cubic NbC, under 3 GPa pressure by GGA-PBEsol -> resistivity at 300 K 17.1 μΩ cm [measured: NbC (Fm-3m) at ambient pressure: resistivity = 50 μΩ cm (before irradiation)]
GeSiC2 (P-6m2), -1% uniaxial strain along [1-100] by r2SCAN+D3(BJ) -> theoretical band gap 1.82 eV
TlYSe2 (I4/mcm) by r²SCAN -> density 6.214 g/cm³, mean distance to the nearest neighbour 2.943 Å, lattice constant a 8.039 Å, lattice constant c 7.463 Å, mean distance from the Y site to its 4 nearest neighbours 2.758 Å [measured: TlYSe2 (monoclinic): density = 6.34 g/cm³ (X-ray)]
HfMoN2 (P-6m2) by SevenNet-0 (machine-learned potential) -> shear modulus (Hill average) 107.7 GPa, Young's modulus (Hill average) 298.1 GPa, elastic constant C11 562.5 GPa, elastic constant C12 294.9 GPa, elastic constant C13 335.3 GPa, elastic constant C33 875.0 GPa
WSi3C4 (P3m1) by GGA-PBE -> density of states within about 0.2 eV of the Fermi level 0.226 states/eV per atom
antifluorite Na2Te, under uniaxial strain of +1.6% in the [110] direction by GGA-PBE -> energy relative to the unstrained cell 1.023 meV/atom, uniaxial stress, positive in tension 0.461 GPa
V2AlC MAX phase (P6_3/mmc), under 12 GPa pressure by GGA-PBEsol -> resistivity at 300 K 13.9 μΩ cm [measured: V2AlC (P63/mmc) at ambient pressure: resistivity = 25 μΩ cm (300 K)]
CuPt-ordered InGaAs2 by GGA-PBEsol -> bulk modulus 60 GPa
Hf4CN2 (I4/mmm) by PET-MAD-S 1.6 (machine-learned potential) -> shear modulus (Hill average) 147.3 GPa, Young's modulus (Hill average) 351.7 GPa, elastic constant C11 440.4 GPa, elastic constant C12 81.50 GPa, elastic constant C13 77.13 GPa, elastic constant C33 373.6 GPa
Pt (Fm-3m), at 1.5 GPa by LDA -> theoretical band gap 0.00 eV [measured: Pt (Fm-3m) at ambient pressure: band gap = 0 eV (a metal, no gap)]
GaBNAs (P-6m2), (0001) plane strained biaxially by +0.5% by PBE+D3(BJ) (remark: doubtful) -> mean in-plane stress, positive in tension 2.683 GPa
α-Zr2N2S by GGA-PBEsol -> hole mass (harmonic mean over directions) 0.413 m_e, shear modulus (Hill average) 84.44 GPa, Young's modulus (Hill average) 217.4 GPa, elastic constant C11 288.2 GPa, elastic constant C12 146.9 GPa
rock-salt TiC (Fm-3m), under uniaxial strain of -1.5% in the [111] direction by GGA-PBEsol -> lattice constant a 4.283 Å, density 5.065 g/cm³, mean distance to the nearest neighbour 2.141 Å, shortest distance from C to its first shell of neighbours 2.141 Å, longest distance from C to its first shell of neighbours 2.141 Å, mean transverse strain 0.375 % [measured: unstrained TiC (NaCl type (B1), Fm-3m): a = 4.315 Å; unstrained TiC (face-centred cubic, Fm-3m): density = 4.93 g/cm³ (298 K)]
perovskite KZnF3 by GGA-PBE -> electron effective mass 0.44 m_e
beta-Sn (I4_1/amd), (001) in-plane biaxial strain of +4.5%, no out-of-plane cell relaxation by GGA-PBEsol -> mean distance to the nearest neighbour 3.145 Å, shortest distance from Sn to its first shell of neighbours 3.145 Å, longest distance from Sn to its first shell of neighbours 3.167 Å
InAlN2 (R-3m) by PET-OMAD-S (machine-learned potential) -> volume 10.4 Å³/atom
LiIr (P-6m2) by GGA-PBEsol (remark: without LO-TO splitting) -> highest zone-center phonon 453 cm-1
sylvite (KCl) by GGA-PBE -> bulk modulus 17 GPa [measured: bulk modulus = 19.7 GPa (4.2 K)]
TiNbC2 (P4/mmm) by PET-OMat-S (machine-learned potential) -> volume 10.9 Å³/atom
hexagonal Li3Sb (P63/mmc) by GGA-PBE -> formation energy -0.64 eV/atom
MgZnSe2 (P3m1), (0001) in-plane biaxial strain of -1.5%, no out-of-plane cell relaxation by GGA-PBEsol -> mean distance to the nearest neighbour 2.450 Å, shortest distance from Mg to its first shell of neighbours 2.503 Å, longest distance from Mg to its first shell of neighbours 2.558 Å
zinc-blende ZnO, (001) plane strained biaxially by +1.2% by GW (G0W0@LDA) -> theoretical band gap 2.09 eV [measured: unstrained ZnO (zinc blende, F-43m): band gap = 3.27 eV]
hexagonal La2O2S (P-3m1), (0001) in-plane biaxial strain of +4.5%, no out-of-plane cell relaxation by GGA-PBEsol -> mean distance to the nearest neighbour 2.500 Å, shortest distance from La to its first shell of neighbours 2.347 Å, longest distance from La to its first shell of neighbours 2.503 Å
Hf2TaC2N (P3m1) by PET-OMAD-S (machine-learned potential) -> volume 11.5 Å³/atom